Computed values

Cs2PbGeI2Br4 (I4/mmm, no. 139); PET-OMat-S (machine-learned potential); mean atomic volume 42.0 Å3/atom
(11-20) ordered CdS0.5Se0.5 surface (R3m, no. 160), 8.6 Å thin film; WC; electron affinity (EA) 4.46 eV
costibite (cobalt antimony sulfide), (100) slab, 7.2 Å thin film; r²SCAN (remark: doubtful: it includes the strain energy of another functional's geometry); γ_surf 1.24 J/m²
(11-20) hcp silver surface (P63/mmc, no. 194), 5.7 Å thin film; GGA-PBE; electron work function 4.23 eV [experiment: Ag (fcc, Fm-3m): work function 4.3 eV]
Al2NP (R3m, no. 160); LDA; mean atomic volume 14.6 Å3/atom
ordered CdTe0.5Se0.5 (P-4m2, no. 115); LDA; Hill-averaged shear modulus GH 15.31 GPa; isotropic Young's modulus in the Voigt–Reuss–Hill (VRH) scheme 41.79 GPa; enthalpy of mixing ΔH_mix from the F-43m end members CdTe and CdSe 14.25 meV atom⁻¹; ν (Hill average) 0.365; polycrystalline longitudinal sound velocity 3.479 km/s; aggregate shear-wave velocity VS 1.605 km/s
alpha-lithium gallate (R-3m, no. 166); HSE06@PBE; computed electronic band gap 5.73 eV [experiment: LiGaO2 (Pna21): optical gap 5.6 eV (at an unstated temperature, on a sample made by ion exchange)]
ordered MoS0.5Se1.5 (P3m1, no. 156), Sb_Se (site 2 of 3), substitution level 1/12; r²SCAN (remark: doubtful: it includes the strain energy of another functional's geometry); energy of substitution 1.98 eV
S (sulfur) (P3221, no. 154); LDA; me* 0.92 m0
BaS2 (barium disulfide) (C2/c, no. 15), neutral V_S, supercell of 24 atoms, under sulfur-rich conditions; RPBE (remark: doubtful: it includes the strain energy of another functional's geometry); formation energy 0.47 eV
SnGe2Si9 (Cm, no. 8); r²SCAN+rVV10 (remark: doubtful: it includes the strain energy of another functional's geometry); heat of formation 0.05 eV atom⁻¹
Sr2F3Cl (R3m, no. 160); PBE+D3(BJ); computed electronic band gap 5.85 eV